Q: What does r2SCAN meta-GGA give for Sc3NiAl5 in #74?
A: The B_0 is 104 GPa.

Q: What does r2SCAN+rVV10 give for Tl4(CO3)Cl2 in #25?
A: The B_0 is 28 GPa.

Q: What does r2SCAN meta-GGA give for A15 Ta3Si?
A: The B_0 is 207 GPa.

Task: estimate the r2SCAN+rVV10 result for Cs2GeTeO6 in #163.
Answer: B_0 34 GPa

Task: estimate the r2SCAN meta-GGA result for chromium monogermanide in #198.
Answer: B_0 75 GPa

Task: estimate the r2SCAN meta-GGA result for FeBeB in #62.
Answer: B_0 223 GPa

Q: What does r2SCAN meta-GGA give for B2 CoAl in Pm-3m?
A: The B_0 is 181 GPa.
Measurements on CoAl (Pm-3m) find a bulk modulus of 162 GPa (CsCl type).

Task: estimate the r2SCAN meta-GGA result for GdPd2Al3 in #191.
Answer: B_0 121 GPa

Q: What does r2SCAN meta-GGA give for hexagonal diamond Si in P63/mmc?
A: The B_0 is 97 GPa.
In experiments on Si (diamond, Fd-3m), the bulk modulus is 99 GPa.

Task: estimate the DFT (PBE) result for NaVReO6 in #216.
Answer: B_0 181 GPa

Q: What does r2SCAN meta-GGA give for marcasite-type osmium diphosphide in #58?
A: The B_0 is 223 GPa.

Task: estimate the r2SCAN meta-GGA result for HfGaSi in #63.
Answer: B_0 127 GPa

Q: What does r2SCAN+rVV10 give for RbCd4Sb3 in #63?
A: The B_0 is 37 GPa.

Task: estimate the r2SCAN+rVV10 result for Li3Lu2As3 in #166.
Answer: B_0 69 GPa

Task: estimate the DFT (PBE) result for LiBO in #62.
Answer: B_0 154 GPa

Task: estimate the r2SCAN meta-GGA result for CsSn2O3F3 in #216.
Answer: B_0 82 GPa

Task: estimate the r2SCAN meta-GGA result for Os2HfIn in #225.
Answer: B_0 226 GPa

Q: What does r2SCAN+rVV10 give for RbPdSn3 in #194?
A: The B_0 is 50 GPa.

Q: What does r2SCAN+U give for diuranium pentoxide in #63?
A: The B_0 is 180 GPa.

Q: What does r2SCAN meta-GGA give for LiGdIn in #194?
A: The B_0 is 45 GPa.

Task: estimate the r2SCAN meta-GGA result for γ-triphosphorus pentanitride.
Answer: B_0 146 GPa
Experiment gives it a bulk modulus of 116 GPa (powder, synchrotron XRD in a diamond anvil cell to 32.6 GPa).

Task: estimate the r2SCAN meta-GGA result for LiNbCoAl4 in #123 (NM calculation).
Answer: B_0 117 GPa

Task: estimate the DFT (PBE) result for GdMgN2 in #166.
Answer: B_0 123 GPa

Task: estimate the r2SCAN meta-GGA result for V4CrC4 in I4/m.
Answer: B_0 224 GPa

Q: What does r2SCAN meta-GGA give for Y3Mg3NiSi2 in #189?
A: The B_0 is 75 GPa.

Task: estimate the r2SCAN meta-GGA result for L12-ordered CoPt3.
Answer: B_0 244 GPa

Task: estimate the r2SCAN+rVV10 result for PbHf(PO4)2 in #12.
Answer: B_0 73 GPa

Q: What does r2SCAN meta-GGA give for calcium silicon nitride in #122?
A: The B_0 is 150 GPa.

Task: estimate the r2SCAN+rVV10 result for Te3O8 in #5.
Answer: B_0 95 GPa

Task: estimate the r2SCAN+rVV10 result for mercury(I) oxide in #15.
Answer: B_0 44 GPa

Task: estimate the r2SCAN meta-GGA result for LuHfAsSe in #160.
Answer: B_0 98 GPa

Q: What does r2SCAN meta-GGA give for V4CNH2 in P2/c?
A: The B_0 is 276 GPa.